Computed values

* Mn3Pd6Sn (C2/m), (001) facet: DFT-r2SCAN (remark: on (001), with the saddle 0.01 eV below the gas) E_a(H2S(g) dissociative adsorption, r2SCAN) 0.00 eV
* SrLaNiCu2 (Cmcm): DFT-r2SCAN calculated density 6.14 g cm⁻³, energy above the convex hull of competing phases 75 meV per atom, cohesive energy 3.73 eV per atom, density of states at the Fermi energy 0.58 per eV per atom
* X1-Y2SiO5: DFT-HSE06 computed band gap E_g 6.54 eV; vs experiment: Y2SiO5 (C2/c): optical gap 6.69 eV (8 K)
* Ba3GeO (Pnma): DFT-HSE06 computed minimum vertical gap between the valence and conduction bands 0.64 eV; vs experiment: optical gap 0.58 eV (at an unstated temperature, by diffuse reflectance, on a polycrystal)
* Ta2Ag (C2/m), (001) facet, slab: large: RPBE DFT (RPBE) adsorption energy for O* 1.88 eV
* Sr2Th3Si3C (P63/mcm), (30-31) facet: DFT-r2SCAN γ_surf 1.03 J/m²
* LaBiO2S (I4mm): r²SCAN+rVV10 ΔE_f -2.29 eV per atom
* LiZn2AlO4 (Pmn21), (110) facet: DFT-r2SCAN γ_surf 1.02 J/m²